DFT results

CaY2P (R-3m)
functional: HISS+SOC
density of electronic states g(E) within roughly 0.2 eV on either side of the Fermi level: 0.699 states/eV per atom
average vF: 2.879 10⁵ m/s

Ga2Al4P3Sb3 (P-4m2)
functional: PBEsol
formation energy from the elements: -0.25 eV/atom

rhombohedral CdInAsS (R3m)
functional: B3PW91
calculated band gap Eg: 1.07 eV

AlBAs2 (P-4m2), +1.5% biaxial strain in the (001) plane
functional: HSE06
volume: 18.3 Å³ per atom

orthorhombic ordered Ba0.5Ca0.5I2 (Cmmm)
functional: r²SCAN
ε∞ (isotropic average): 3.241
orientationally averaged refractive index in the long-wavelength limit: 1.800

monoclinic BiBr3 (C2/m), +1% biaxial strain in the (001) plane, other dimensions held
functional: r2SCAN+rVV10
strain energy per atom: 0.705 meV atom⁻¹
average in-plane stress (tensile positive): 0.311 GPa

HfTiCSi (Pmn21)
functional: PET-MAD-S 1.6 (machine-learned potential)
remark: doubtful: it relaxed to a cell whose proportions differ from the given one's by over 8%
volume: 14.8 Å³ per atom

tetragonal Sc2CuAl (P4/mmm)
functional: LAK
calculated band gap Eg: 0.00 eV

orthorhombic La2CuAuZn4Sn2 (Amm2)
functional: PBEsol
bulk modulus B: 82 GPa

trigonal CaOsRuO6 (P312)
functional: PBEsol
remark: doubtful
volume: 12.6 Å³ per atom

tetragonal AgCuSn2 (P4/mmm)
functional: HSEsol
stiffness matrix element C11: 115.6 GPa
stiffness matrix element C12: 60.12 GPa
stiffness matrix element C13: 61.32 GPa
stiffness matrix element C33: 113.1 GPa
stiffness matrix element C44: -7.59 GPa

monoclinic NaSbTe2 (C2/m)
functional: PBEsol
remark: doubtful: it relaxed to a cell whose proportions differ from the given one's by over 8%
maximum zone-centre phonon frequency ω_max of the modelled cell: 163.8 cm-1

cubic K2YO6I (Fm-3m)
functional: HSE06+BSE
Eb^exc of the direct-exciton ground state: 1.259 eV
refractive index at λ = 589 nm from the Bethe–Salpeter equation: 1.917

LaAlF6 (Fm-3m)
functional: HSE06
calculated band gap Eg: 9.27 eV

hexagonal MgS (P6_3mc), at 10 GPa
functional: HSE06
volume: 19.9 Å³ per atom
lab value: MgS (Fm-3m) at ambient pressure: volume = 17.61 Å³/atom (diffraction)

orthorhombic TaNb3AsBi3 (Pmm2), +1.2% uniaxial strain along [010]
functional: MACE-MPA-0 (machine-learned potential)
min. optical phonon freq. at Γ (imag. as negative): 29.40 cm-1